[DFT-HSE06] In₃Al₄P₄As₃ [No. 160]: heat of formation = -0.5 eV/atom
[DFT-PBEsol] ordered Sc₀.₄In₀.₄Ga₀.₂N [No. 160]: lowest optical phonon frequency at Γ (imaginary shown as negative) = 76.81 1/cm, ε_∞ (isotropic average) = 9.356, κ_L perpendicular to c at 300 K = 5.683 W/mK, long-wavelength refractive index n_∞ averaged over polarisation directions = 3.059
[DFT-r2SCAN] HgZn₂SSe₂ [No. 8]: electron effective mass m* = 0.10 m_e
[DFT-PBEsol] GaNbO₄ [No. 216] (remark: without LO-TO splitting): ω_max(Γ) = 1015 1/cm
[DFT-HSE06] PbGaAlTe₄ [No. 125]: calculated energy band gap = 0.9 eV
[r²SCAN+rVV10] Pb₃S₂Se [No. 15] (remark: doubtful): electron effective mass m* = 0.16 m_e
[r²SCAN+D3(BJ)-ATM] lithium niobite (LiNbO₂), (101̄0) biaxial strain, ε = +2%: lowest optical phonon frequency at Γ (imaginary shown as negative) = 62.81 1/cm, ε_∞ (isotropic average) = 8.257, long-wavelength refractive index n_∞ averaged over polarisation directions = 2.873
[DFT-r2SCAN] tetragonal PbTiO3 [P4mm], -1% biaxial strain in the (110) plane: lowest optical phonon frequency at Γ (imaginary shown as negative) = 97.43 1/cm, lattice thermal conductivity (κ_xx + κ_yy + κ_zz)/3 at 300 K = 5.954 W/mK, κ_L perpendicular to c at 300 K = 6.773 W/mK, κ_L along the c axis at 300 K = 4.315 W/mK, average κ_L at 300 K (isotopically pure) = 5.968 W/mK [experiment: unstrained PbTiO3 (P4mm): thermal conductivity = 5.03 W/(m K) (300 K), thermal conductivity = 2 W/(m K) (single crystal)]
[PBEsol+DMFT] Ba₂CuO₂F₂ [No. 139], +3.6% shear, axes [110] and [001]: max. long-lived d moment (PM state) = 0.779 μB, maximum short-time (τ = 0) d-shell moment = 0.910 μB
[DFT (LDA)] CsKAgSb [No. 40]: electron effective mass m* = 0.61 m_e
[DFT-HSE06] ScTiAu₂ [No. 51] (remark: doubtful: the cell isn't fully relaxed): volume per atom = 18 Å3/atom
[evGW@r²SCAN] ordered Zn₀.₅Cd₀.₅S₀.₂₅Se₀.₅Te₀.₂₅ [No. 8]: calculated energy band gap = 1.9 eV
[DFT-r2SCAN] Sc₄CB [No. 10]: volume per atom = 19 Å3/atom
[WC] Ca₂Ag₃La [No. 123], lattice parameters set to Ca₂Mg₃La values: calculated energy band gap = 0.0 eV
[DFT-PBEsol] Zr₃PbO₈ [No. 21]: transverse elastic wave velocity in the polycrystal = 2.285 km s⁻¹, elastic-constant Debye temperature T_D = 315.0 K
[DFT-PBEsol] Nowotny–Juza LiZnAs: volume per atom = 17 Å3/atom
[r²SCAN+rVV10] τ-MnAl: calculated energy band gap = 0.0 eV
[MACE-MPA-0 (machine-learned potential)] Sc₂RhPd [No. 123]: modulus of rigidity (Hill average) = 41.80 GPa, VRH Young's modulus = 112.0 GPa, C11 = 170.6 GPa, C12 = 89.40 GPa, C13 = 93.95 GPa, C33 = 155.6 GPa
[DFT-PBEsol] LuHfTaO₆ [No. 102]: volume per atom = 13 Å3/atom
[DFT (LDA)] Cu3Au-type Pd₃Sn, (110) biaxial strain, ε = +3%: volume per atom = 16 Å3/atom [experiment: unstrained Pd3Sn (Pm-3m): volume = 15.71 Å³/atom (diffraction)]
[PET-MAD-S 1.6 (machine-learned potential)] Na₂CdSnS₄ [No. 82], +1.12% shear, axes [110] and [001]: energy difference ΔE with respect to the unstrained lattice = 0.215 meV/atom, τ_shear = 0.204 GPa
[DFT (LDA)] Nb₂TaTiSi₂ [No. 71]: calculated energy band gap = 0.0 eV
[PET-MAD-S 1.6+D3(BJ) (machine-learned potential)] SiGeTe2I2 [P-1]: heat of formation = -0.3 eV/atom
[DFT-HSE06] GaAl₄As₂Bi₃ [No. 119], lattice parameters set to GaAl₄As₂Sb₃ values: calculated energy band gap = 1.0 eV
[DFT-HSE06] Au₂CdGeSe₂S₂ [No. 1]: calculated lowest direct bandgap = 2.572 eV
[PET-OMAD-S (machine-learned potential)] Ta3WCN3 [Pm]: modulus of rigidity (Hill average) = 210.3 GPa, VRH Young's modulus = 519.9 GPa, VRH Poisson's ratio = 0.236, longitudinal acoustic velocity (polycrystalline average) = 6.308 km s⁻¹, transverse elastic wave velocity in the polycrystal = 3.708 km s⁻¹, elastic-constant Debye temperature T_D = 557.1 K
[DFT-HSE06] CaGa₂Sb₂O₇ [No. 155]: calculated lowest direct bandgap = 4.525 eV
[r²SCAN+D3(BJ)] SbS₂ [No. 12]: unit-cell edge length a = 15.29 Å, b-axis length = 3.906 Å, lattice constant c = 11.59 Å, density = 4.308 g/cm³, ⟨d_NN⟩ = 2.333 Å, lattice parameter β (conventional cell) = 124.1 degrees
[r²SCAN+D3(BJ)] RbNa₂H₃ [No. 71]: ε_∞ (isotropic average) = 2.781, long-wavelength refractive index n_∞ averaged over polarisation directions = 1.668
[DFT-PBEsol] VRuRhZn [No. 216]: density of electronic states g(E) within roughly 0.2 eV on either side of the Fermi level = 0.242 states/eV per atom, average v_F = 3.223 10⁵ m/s, modulus of rigidity (Hill average) = 100.5 GPa, VRH Young's modulus = 265.7 GPa, C11 = 363.2 GPa, C12 = 190.4 GPa
[DFT-HSE06] Ta₂Si [No. 140], (001) biaxial strain, ε = -1.5%: calculated energy band gap = 0.0 eV [experiment: unstrained Ta2Si (I4/mcm): band gap = 0 eV (metallic, no gap)]
[MACE-MPA-0 (machine-learned potential)] Mg₂AgInS₄ [No. 121]: lowest optical phonon frequency at Γ (imaginary shown as negative) = 56.82 1/cm